Computed values

Compound  Symmetry  System  Theory  Remark  Result  observed
TiNbS3Se  P3m1, #156  -  PBE+D3(BJ)  -  V/N 19.1 Å3/atom  -
Ga2AlSbAs2  I-4m2, #119  -  DFT (PBE)  without LO-TO splitting  highest optical phonon frequency at Γ 344 cm^-1  -
tin selenide  -  2D form  DFT (PBE)  -  VBM depth below vacuum 4.34 eV  -
ordered In0.25Ga0.625Al0.125P  P3m1, #156  -  DFT (PBEsol)  -  directionally averaged hole effective mass (harmonic mean) 0.324 m_e  -
Li2MnV3O8  R3m, #160  uniaxial strain ∥ [0001]: -1%  revTPSS  -  net magnetic moment μ 0.57 μB/atom  -
B31 nickel monosilicide  -  uniaxial strain ∥ [010]: -1%  GFN1-xTB (tight binding)  doubtful: it relaxed to a cell whose proportions differ from the given one's by over 8%  strain energy 0.137 meV per atom; tension-positive uniaxial stress -0.654 GPa  -
hcp potassium  -  -  DFT (PBEsol)  -  V/N 71.0 Å3/atom  K (Im-3m): volume = 75.62 Å³/atom (diffraction)
CuSbBr2I2  P2/m, #10  under 1.5 GPa pressure  r²SCAN+D3(BJ)  doubtful  me* 0.54 m_e  -